With HISS+SOC, we obtain for tetragonal ZnRu3Ta8 [No. 123] a density of states within about 0.4 eV of the Fermi level of 0.501 states/eV per atom.

With r2SCAN, we obtain for orthorhombic dicobalt boride (Co2B) [No. 70] (alternating spin-up and spin-down (100) planes) a density of states within about 0.4 eV of the Fermi level of 0.716 states/eV per atom, a largest spin moment on one atom of 1.638 μB and an energy relative to the ferromagnetic start of 60.37 meV per Co atom. As measured, Co2B (I4/mcm) has an ordered moment of 0.764 μB (for Co, saturation magnetization).

Calculations on monoclinic Cr3Te2Se2 [No. 12] (spin-paired calculation) with PBEsol yield a density of states within about 0.4 eV of the Fermi level of 1.081 states/eV per atom and an energy relative to the ferromagnetic start of 185.6 meV per Cr atom.

Calculations on rhombohedral ordered ZrSi2.5Ge1.5C2 [No. 160] (at 1 GPa) with r2SCAN yield a density of states within about 0.4 eV of the Fermi level of 0.271 states/eV per atom.